Calculated properties

1. HCrO2 (Cmcm, #63): DFT (LDA) volume 8 Å³ per atom [experiment: HCrO2 (Pmn21): volume = 7.82 Å³/atom (diffraction)]
2. Cs2S3 (dicesium trisulfide) (Cmc21, #36), at the lattice parameters of Cs2Se3: DFT-PBEsol calculated smallest direct gap 1.456 eV
3. Ru2Ti4CN (P-3m1, #164), at the lattice parameters of Ti4Mo2CN: rSCAN density of states within about 0.2 eV of the Fermi level 0.576 states/eV per atom
4. Ta-W-Nb compound TaW2Nb (F-43m, #216): PET-OMat-S (machine-learned potential) (remark: without LO-TO splitting) top optical phonon 224 cm⁻¹
5. gallium aluminum phosphide GaAlP2 (P3m1, #156), pressure: 8 GPa: DFT (LDA) lowest optical phonon at the zone centre (negative if imaginary) 61.19 cm⁻¹
6. AlBP2 (P-3m1), at 2 GPa: PBE+D3(BJ) volume 14 Å³ per atom
7. Cd-Al compound Cd3Al5 (P2/m, #10): DFT-r2SCAN volume 19 Å³ per atom
8. titanium niobium nitride Ti3NbN4 (P4/mmm, #123): revPBE volume 10 Å³ per atom
9. B1 aluminum nitride: DFT-PBE Poisson's ratio (Hill average) 0.168, longitudinal speed of sound in a polycrystal 11.55 km/s, transverse speed of sound in a polycrystal 7.298 km/s, elastic Debye temperature 1175 K [experiment: AlN (P63mc): Poisson's ratio = 0.24 (ceramic, 298 K, hot-pressed), longitudinal speed of sound = 10.72 km/s (ceramic, hot pressed, 2 um grains, 1% voids), Debye temperature = 950 K; AlN (wurtzite, P63mc): transverse speed of sound = 6333 m/s]
10. Ga2NP (P3m1): DFT-r2SCAN elastic constant C33 271.6 GPa, elastic constant C44 57.47 GPa
11. WGeSi (Ibam): DFT-PBE density of states within about 0.4 eV of the Fermi level 0.193 states/eV per atom
12. Ge3Si3N8 (R-3m, #166): DFT-PBEsol bulk modulus 267 GPa
13. Co2Al5 (P63/mmc): SevenNet-l3i5 (machine-learned potential) volume 14 Å³ per atom [experiment: volume = 13.67 Å³/atom (diffraction)]
14. BiCuSeCl2 (Cmcm, #63), (001) biaxial strain, ε = +2.4%: PET-MAD-S 1.6+D3(BJ) (machine-learned potential) energy relative to the unstrained cell 4.017 meV/atom, mean in-plane stress, positive in tension 1.176 GPa
15. fcc cobalt, spins antiparallel between neighbouring (001) planes: PW91 density of states within about 0.4 eV of the Fermi level 2.301 states/eV per atom, largest spin moment on one atom 0.000 μB [experiment: Co (cubic close-packed (fcc), nanocrystalline, Fm-3m): ordered moment = 1.8 μB (film, 21.6 nm, for Co, 300 K, SQUID magnetometry)]
16. strontium zirconium ruthenium oxide Sr2ZrRuO6 (C2/m, #12), uniaxially strained by -0.8% along [001]: DFT-PBE net moment 0.2 μB per atom
17. brannerite-type ZnV2O6 (C2/m), at 6 GPa: DFT-HSE06 calculated band gap 3.4 eV [experiment: ZnV2O6 (C2/m) at ambient pressure: band gap = 2.09 eV (powder, diffuse reflectance)]
18. YF3 (yttrium trifluoride) (Pm-3m, #221), initialized in Pm-3m symmetry: RPBE calculated smallest direct gap 7.629 eV
19. SrMnTiSe4 (Imma), +1.5% biaxial strain in the (001) plane: DFT-PBEsol lattice constant a 7.812 Å, lattice constant b 8.028 Å, lattice constant c 11.34 Å, density 4.730 g/cm³, mean distance to the nearest neighbour 2.567 Å, shortest distance from Ti to its first shell of neighbours 2.532 Å
20. wurtzite SiGe (P63mc): GFN1-xTB (tight binding) bulk modulus 76 GPa
21. α-LiFeO2-type lithium indium oxide, (001) biaxial strain, ε = -3%: DFT-PBEsol volume 11 Å³ per atom
22. WSO6 (P4mm, #99): DFT-PBEsol energy of formation -1.4 eV per atom
23. SnSi3Ge4 (Pmm2, #25): GFN1-xTB (tight binding) calculated band gap 0.2 eV
24. cubic BZO (Pm-3m, #221), initialized in Pm-3m symmetry: DFT-PBE lattice constant a 4.236 Å, density 6.042 g/cm³, mean distance to the nearest neighbour 2.293 Å, shortest distance from Zr to another atom 2.118 Å [experiment: a = 4.195 Å (cubic perovskite, powder, undoped, XRD Rietveld refinement), density = 6.26 g/cm³ (cubic, theoretical density)]